Formula  Symmetry  Case  Functional  Remark  Result  measured
CeGe2Ni2  P4/nmm  NM calculation  r2SCAN  -  E_f -0.7 eV per atom  -
Hf2KSe4  P2/m  -  PBE  -  calculated density 5.87 g/cm³; E_coh 4.83 eV per atom; D(EF) 0.33 per eV per atom  -
BaBiFMg  P4/nmm  ion: Mg, by: vacancy  the learned potential PET-MAD (on structures that it relaxed and DFT didn't)  -  activation energy for Mg vacancy hopping (machine-learned force field) 0.62 eV  -
CsPd3Bi2  P6/mmm  (10-10) surface  r2SCAN+rVV10  perhaps lowered by a distortion  surface energy 0.6 J/m2  -
MnO on MgO-covered Mo(100)  -  -  VASP (PBE+U)  -  workfunction 2.32 eV; ordering energy ΔE 6.08 meV; film force per unit width 3.10 N/m; work of separation 2.24 J/m2  -
AlF5Hg  C2/c  -  r2SCAN  -  calculated density 5.83 g/cm³; formation energy with respect to competing phases 42 meV atom⁻¹; E_coh 4.07 eV per atom  -
AgTe3I  Pmna  -  r2SCAN+rVV10  -  cell volume per atom 34 Å3/atom  volume 33.55 Å³/atom (diffraction)
Ag with 0.6% Sc, 42 nm grains and Σ5(310) boundaries  -  -  PBE  -  seg. energy -0.603 eV  -
350 °C-annealed GaAs with an AlAs content of 45% and zinc doping of 10^19.1 cm⁻³ (growth conditions: 520 °C, anion share 0.5, 10^−3 bar hydrogen)  -  -  VASP (PBEsol)  -  log₁₀ of the hole density in cm⁻³ 19.10; acceptor ionization energy 0.0422 eV; dopant supersaturation -0.213 eV  -
Pr2Pd3Ge5  Ibam  -  r2SCAN  -  calculated density 8.32 g/cm³; formation energy with respect to competing phases -10 meV atom⁻¹; D(EF) 0.30 per eV per atom  -
Al6Cu4Ga2Zr  Immm  -  PBE  -  total magnetic moment per atom 0.0 μB per atom  -
L12 NbRu3(1 1 0) slab  -  -  PBE  -  surface energy 2.5 J/m2  -
BeRaSe2  C2/c  -  r2SCAN+rVV10  -  B0 42 GPa; G 19 GPa; Young's modulus 49 GPa  -
AcGe2Ni(0 1 0) slab  Cmcm  NM calculation  r2SCAN  -  surface energy 0.9 J/m2  -
MoC–HfO2–SiO2 trilayer (HfO2 thickness 1.2 nm, SiO2 thickness 0.4 nm, cap-plane Al count 2, O-plane N count 1)  -  -  drift-diffusion with the PBEsol barrier (HSE06 oxide band edges)  -  threshold gate voltage 0.383 V; channel sheet charge density 7.37 10¹²/cm²  -
AlI4In(1 0 0) slab  I-4  atoms: as cut  HSE06, with the vacuum from r2SCAN+rVV10  -  ionization potential from the HSE06 hybrid functional 6.81 eV; depth of the HSE06 conduction band minimum below the vacuum level 3.13 eV  -